Crystal  Symmetry  Case  Functional  Remark  Result  measured
Mn4SnSb3  P-6m2  spins up-up-down  r²SCAN  -  maximum spin magnetic moment on a single atom 3.914 μB  -
IrCo₇  Fm3̄m, No. 225  -  GGA-PBEsol  -  net spin moment 1.53 μB per atom  -
Ba₂Pd₃Bi₃  Immm, No. 71  -  PET-OMat-S (machine-learned potential)  without LO-TO splitting  highest-frequency Γ mode without LO–TO splitting 162 cm⁻¹  -
Ag₂TeCl₆  R3̄, No. 148  -1% (112̄0) biaxial strain  r2SCAN+D3(BJ)  -  c lattice constant 16.88 Å; ρ 4.159 g/cm3; nearest-neighbor distance averaged over all atoms 2.576 Å; shortest bond length from Cl to its first coordination sphere 2.556 Å; relative change in the (112̄0) interplanar spacing 0.894 %  -
Ti2SiMoC4  P3m1  -2% biaxial strain in the (0001) plane  rMS-RPBEl  -  average DOS within approximately ±0.4 eV of the Fermi level 0.353 states/eV per atom  -
Y₅Mo₂O₁₂  C2/m, No. 12  -1.5% axial strain in the [100] direction  GGA-PBEsol  -  net spin moment 0.05 μB per atom  -
NaCl-type indium monotelluride  -  +1% axial strain in the [110] direction  r²SCAN  -  average volume per atom 30.3 Å³/atom  unstrained InTe (Fm-3m): volume = 29.22 Å³/atom (diffraction)
Ba₃ZrTi₂O₉  Pmm2, No. 25  under 1.5 GPa pressure  rigid-ion Morse (force field)  doubtful  average volume per atom 13.4 Å³/atom  -